Simulation summary

crystal  space group  system  method  remark  calculated E_gap [eV]  experimental value
lanthanum yttrium silicide (La2Y2Si3)  P-6m2  at p = 1.5 GPa  r2SCAN  -  0.00  -
Al3PAs2  P3m1  -  HSE06@PBE  -  2.05  -
ZrO2  P42/nmc  -1.5% biaxial strain in the (001) plane  PBE0@PBE  -  6.90  unstrained ZrO2 (tetragonal, P42/nmc): band gap 5.8 eV
tungsten rhenium sulfide (WReS4)  P-6m2  at p = 1.5 GPa  rev-vdW-DF2  -  0.00  -
tin lead phosphide (Sn3Pb3P8)  P-6  at p = 1 GPa  PBE  -  0.00  -
NiO  R-3m  -  PBE  doubtful  0.91  band gap 4.0 eV (powder, O K-edge x-ray emission and absorption)
NbSi5C3Ge3  P3m1  -  GFN1-xTB (tight binding)  -  0.00  -
CrBi2S2Te2  -  2D slab, biaxial strain ε∥ = +3%  PBEsol  -  0.00  -
ordered CaSiS1.5Te1.5  C2/m  in the unit cell of Cd2Si2S3Te3  LDA  -  0.00  -
open-framework silicon (Si24)  -  -  GW (G₀W₀@PBE)  doubtful: the step to a band edge, which was taken from another method's bands, may not hold here  1.00  band gap 1.29 eV (powder, optical absorption edge)
2H-AgGaO2  P63/mmc  -  HSE06@PBE  -  1.76  AgGaO2 (β, cristobalite type): band gap 2.18 eV
potassium lanthanum tin oxide (KLaSn2O6)  P4/mmm  -2% axial strain in the [001] direction  PBE+D3  -  1.42  -
cubic perovskite CsCdF3  Pm-3m  -2% uniaxial strain along [110]  PBE  -  3.33  -
LaHf3Bi5 intermetallic  P-62m  at p = 4.5 GPa  PBE  -  0.00  -
BTO (BaTiO3)  Amm2  ε_biax = +1% in the (001) plane  LDA  -  2.30  unstrained BaTiO3 (P4mm): band gap 3.2 eV
TiVSiGe  Pm  ε_biax = -0.8% in the (010) plane  LDA  -  0.00  -